{"compound": "layered perovskite MoO4Sr2", "measured": "band gap 0 eV (a metal, no gap)", "method": "r²SCAN+rVV10", "computed band gap Eg [eV]": 0.00}
{"compound": "VAg3", "space_group": "I4/mmm", "method": "HISS", "remark": "not the ground state", "computed band gap Eg [eV]": 0.00}
{"compound": "monoclinic ordered Hf0.5Zr0.25Ti0.25N", "space_group": "C2/m", "system": "+1% uniaxial strain parallel to [100]", "method": "PBEsol", "computed band gap Eg [eV]": 0.00}
{"compound": "triclinic Ag3AuSb4Te4", "space_group": "P1", "system": "P1 site ordering", "method": "HSE06", "computed band gap Eg [eV]": 0.00}
{"compound": "monoclinic Cu2SbTe4Y", "space_group": "P2/m", "method": "WC", "computed band gap Eg [eV]": 0.96}
{"compound": "tetragonal Cu2MnNi5", "space_group": "I4/mmm", "system": "under 12 GPa", "method": "PBEsol+DMFT", "computed band gap Eg [eV]": 0.00}
{"compound": "orthorhombic ordered MgSb0.5P1.5", "space_group": "Cmc2_1", "method": "GW (G0W0 from PBEsol)", "computed band gap Eg [eV]": 1.53}
{"compound": "cubic Ba2MgO6Se", "space_group": "Fm-3m", "method": "GW (G0W0 from r²SCAN)", "computed band gap Eg [eV]": 3.08}